| formula | space group | case | experiment | functional | remark | maximum zone-center phonon frequency (no LO-TO splitting) [cm^-1] |
|---|---|---|---|---|---|---|
| Li<sub>2</sub>W<sub>3</sub>O<sub>9</sub> | P-3m1 | - | - | PET-OMAD-S (machine-learned potential) | without LO-TO splitting | 909 |
| La2Ag4TlCd | P4/mmm | - | - | MACE-MPA-0 (machine-learned potential) | without LO-TO splitting | 117 |
| SiGe | Pmma | at 1.5 GPa | Si0.5Ge0.5 (diamond-type random alloy, Fd-3m): highest zone-centre phonon 490 cm⁻¹ (film, 300 K, Raman scattering) | SevenNet-l3i5 (machine-learned potential) | without LO-TO splitting | 467 |
| BAlN2 | P3m1 | - | - | DFT (PBE) | without LO-TO splitting | 1003 |